Calculated properties

BaAgZn2 in R-3m; r2SCAN+SOC; density of states within about 0.4 eV of the Fermi level 0.639 states/eV per atom
La3Y3ScSe8 in R-3m, no. 166, neutral vacancy on the Se sublattice (VSe) (5-fold site), 30-atom cell; r2SCAN; density of states within about 0.4 eV of the Fermi level 0.506 states/eV per atom
GeTiTe3 in R-3, no. 148; rVV10+SOC; net moment 0.0 μB/atom
CoNi2Cu in R-3m, (11-20) surface, 7.4 Å film; r2SCAN; density of states within about 0.2 eV of the Fermi level 0.783 states/eV per atom; spin polarisation near the Fermi level -59.69 %; largest spin moment on one atom 2.115 μB
Sc4MoWO12 in Amm2; HSE06; density 4.926 g/cm³; mean distance to the nearest neighbour 1.929 Å; lattice constant a 5.484 Å; lattice constant b 5.484 Å; lattice constant c 14.61 Å; mean distance from Mo to its 4 nearest neighbours 1.756 Å
Co2Ni7 in P-31m; HSE06; calculated band gap 0.0 eV
TaW5As6 in Amm2, no. 38; MS-B86bl (remark: doubtful: it includes the strain energy of another functional's geometry); energy of formation 0.1 eV/atom
CaPt6B2 in P6/mmm, no. 191; PET-OMat-S (machine-learned potential); bulk modulus 157 GPa
TiMnSb(100) in P4/nmm, no. 129, 8.1 Å film; r2SCAN (remark: doubtful); net moment 0.3 μB/atom
Rh2Sn in Pnma, (001) surface, 16.0 Å film; PBEsol; surface energy 1.8 J/m2
La5PAs4(100) in Immm, no. 71, 8.6 Å film; PBEsol (remark: doubtful: the gap is so narrow that the bands may be crossed or inverted); calculated smallest direct gap 0.130 eV
Ru3CoNiAl5 in P4mm, no. 99; r2SCAN; density of states within about 0.2 eV of the Fermi level 0.510 states/eV per atom
Mg3CdSn2O8 in Imm2, no. 44, neutral vacancy on the O sublattice (VO) (next to 1 Cd, 1 Mg and 2 Sn), 28-atom cell; B3PW91; calculated widest gap near the Fermi level 2.583 eV; calculated gap between filled and empty levels 2.583 eV
Al2SiO5 in Cmcm, no. 63; BEEF-vdW; calculated band gap 6.0 eV; vs experimental value: Al2SiO5 (Pnma): band gap 9.1 eV (single crystal, XPS valence edge plus core-level electron energy loss onset)
HoB12 in Fm-3m, no. 225; PBEsol; density of states within about 0.4 eV of the Fermi level 0.685 states/eV per atom; spin polarisation near the Fermi level -90.43 %; largest spin moment on one atom 3.630 μB
YCo2Zn10 in C2/m, no. 12, neutral vacancy on the Zn sublattice (VZn) (14-fold site), 26-atom cell; SOGGA; density of states within about 0.4 eV of the Fermi level 0.536 states/eV per atom; spin polarisation near the Fermi level -21.90 %; net spin moment of the cell 4.541 μB; largest spin moment on one atom 1.215 μB
Mo3MnGa2C2 in P3m1, no. 156, neutral vacancy on the Mo sublattice (VMo) (site 1 of 3), 32-atom cell, from the pure elements; PBEsol; defect formation energy 2.0 eV
Al2Ga3NP4 in C2, no. 5; GFN1-xTB (tight binding); longitudinal speed of sound in a polycrystal 6.124 km/s; transverse speed of sound in a polycrystal 3.462 km/s; elastic Debye temperature 423.3 K
Mg5Si3 in I4/mcm; r2SCAN-L; density of states within about 0.4 eV of the Fermi level 0.336 states/eV per atom
VCo3(0001) in R-3m, no. 166, 8.0 Å film; PBEsol (remark: doubtful); density of states within about 0.2 eV of the Fermi level 0.828 states/eV per atom; spin polarisation near the Fermi level -70.37 %; largest spin moment on one atom 1.194 μB
Pb3SnS3Se(11-20) in R3m, no. 160, 8.4 Å film; PBEsol; ionization energy 4.4 eV
Hf2SSe3 in P3m1, no. 156, neutral vacancy on the Se sublattice (VSe) (site 2 of 3), 24-atom cell, from the pure elements; revTPSS (remark: doubtful: it includes the strain energy of another functional's geometry); defect formation energy 3.8 eV
Fe5Co2 in R-3m, no. 166; PBEsol; net moment 2.3 μB/atom
Rh2Ni3 in R-3m, (10-11) surface, 8.9 Å film; HSE06 (remark: doubtful: the run may have ended in a false, metastable or unconverged electronic or spin state); net moment 0.9 μB/atom